Calculated properties

| Compound | Space group | Case | experiment | Method | Remark | Calculated minimum direct band gap [eV] |
|---|---|---|---|---|---|---|
| SnGe4Se2Te3 | Cm, no. 8 | (010) facet, 8.2 Å thick | - | HSE06@PBE | doubtful | 1.081 |
| BN (boron nitride) | P-6m2, no. 187 | 2D sheet, layer count 2 | BN (hexagonal (layered), P63/mmc): smallest direct gap 6.42 eV (film, 300 K, photocurrent excitation spectroscopy) | non-SCC DFTB+LJ (tight binding) | - | 3.937 |
| 3R-molybdenum ditelluride | - | - | MoTe2 (P63/mmc): smallest direct gap 1.03 eV (room-temperature photoluminescence) | LDA (VWN) | - | 1.098 |
| Al2Si2O7 | C2/c, no. 15 | (001) facet, 13.2 Å thick | - | HSE06@PBE | - | 6.622 |
| ordered Cd0.6Zn0.4S | Cm, no. 8 | (010) facet, 7.9 Å thick | - | DFT (PBEsol) | - | 1.872 |
| TiPtSi | F-43m, no. 216 | (110) facet, 8.3 Å thick | - | HSEsol | - | 0.536 |
| TiWO5 | Pmn21, no. 31 | (100) facet, 7.6 Å thick | - | r2SCAN meta-GGA | - | 2.776 |
| GaBN2 | R3m, no. 160 | (11-20) facet, 5.8 Å thick | - | DFT (PBEsol) | - | 2.350 |